## AgAu2 in Immm, -4.5% biaxial strain in (001), no Poisson relaxation
EAM (force field) results
remark: without LO-TO splitting
top zone-centre optical mode: 176 cm-1

## W2NbCrN4 in P3m1
PET-OMat-S (machine-learned potential) results
remark: without LO-TO splitting
top zone-centre optical mode: 645 cm-1

## zinc-blende gallium nitride in F-43m, (110) in-plane biaxial strain of +2.4%
PBEsol results
remark: without LO-TO splitting
top zone-centre optical mode: 517 cm-1
experimental value: unstrained GaN (F-43m): highest zone-centre phonon 552 cm⁻¹

## Rb2SnBrClI4 in I4mm
PBEsol results
remark: without LO-TO splitting
top zone-centre optical mode: 263 cm-1